DFT results

fcc Co (under 5 GPa pressure) was studied in PBEsol, where its near-Fermi-level density of states (DOS, window half-width ≈ 0.2 eV) equals 1.120 states/eV per atom, its mean magnitude of the group velocity on the Fermi surface equals 3.800 10⁵ m/s, its spin polarization near the Fermi level equals -72.55 %, its maximum site-projected spin moment equals 1.660 Bohr magnetons, its orientationally averaged unscreened plasma frequency equals 7.560 eV and its product of resistivity and electron mean free path, averaged over directions equals 4.427 10⁻¹⁶ Ω m². When Co (P63/mmc) is measured, the product of resistivity and mean free path is 12.2 10⁻¹⁶ Ω m² (film, by Fuchs' model, Fuchs-Sondheimer fit of resistivity against thickness). When Co (P63/mmc) at ambient pressure is measured, the plasma energy is 3.97 eV (Drude fit by eye to infrared optical constants). When Co (cubic close-packed (fcc), nanocrystalline, Fm-3m) is measured, the ordered moment is 1.8 μB (film, 21.6 nm, for Co, 300 K, SQUID magnetometry).